First-principles data

## AlAgS2 [R-3m, No. 166]
r²SCAN results
atomic volume: 19.6 Å³/atom
expt.: AlAgS2 (P3m1): volume = 18.14 Å³/atom (diffraction)

## PbCO2Cl [C2/m], -2% biaxial strain in the (010) plane
vdW-DF3-opt2 results
calculated E_gap: 2.92 eV

## 1T-VTe2 [P-3m1, No. 164], -1.5% isotropic strain within the (0001) plane
LDA results
calculated E_gap: 0.00 eV

## Heusler SnCo2Mn, -1.5% isotropic strain within the (001) plane
PBEsol results
atomic volume: 12.7 Å³/atom
expt.: unstrained SnCo2Mn (Fm-3m): volume = 13.57 Å³/atom (diffraction)

## Mo4ZrTi [F-43m, No. 216]
HSE06 results
heat of formation: -0.05 eV atom⁻¹

## SnPbSeS [Pmm2, No. 25], +2% isotropic strain within the (100) plane
r²SCAN results
atomic volume: 28.1 Å³/atom

## Mn3N [P-6m2, No. 187]
HSE06 results
calculated E_gap: 0.00 eV

## Ti2Ba3O7 [Fmm2, No. 42]
r²SCAN results
static relative permittivity: 36.3

## Ce2O2Se [P-3m1, No. 164]
r²SCAN results
heat of formation: -3.28 eV atom⁻¹

## PtRhSi [F-43m]
PBEsol+SOC results
near-Fermi-level density of states (DOS, window half-width ≈ 0.2 eV): 0.336 states/eV per atom

## SnMgN2 [I4_1/amd, No. 141]
PBEsol results
remark: doubtful
hole effective mass (harmonic mean over directions): 0.872 m0

## Al3Ga2P3As2 [R3m, No. 160], -0.5% isotropic strain within the (0001) plane
PBEsol results
remark: without LO-TO splitting
highest Γ-point phonon frequency: 448 cm⁻¹

## TaRh2Ru [P4/mmm], on the lattice of TaRh2Ni
rSCAN results
near-Fermi-level density of states (DOS, window half-width ≈ 0.2 eV): 0.720 states/eV per atom
average electron speed at the Fermi level: 5.075 10⁵ m/s

## Al6WO12 [R-3]
DD-RSH-CAM results
calculated minimum direct band gap: 6.066 eV

## Cu3Pd [I4/mmm, No. 139]
r²SCAN results
lattice parameter a: 3.710 Å
c-axis lattice parameter: 7.202 Å
D_calc: 9.954 g/cm³
average nearest-neighbor distance: 2.585 Å
minimum pair distance r_min around Pd sites: 2.585 Å

## Al2InAs3 [Imm2, No. 44], -2.4% isotropic strain within the (001) plane
r²SCAN results
lowest optical phonon frequency at Γ (imaginary shown as negative): 68.03 cm⁻¹
average κ_L at 300 K: 26.34 W/(m K)
κ_l,avg (300 K, no isotope scattering): 26.39 W/(m K)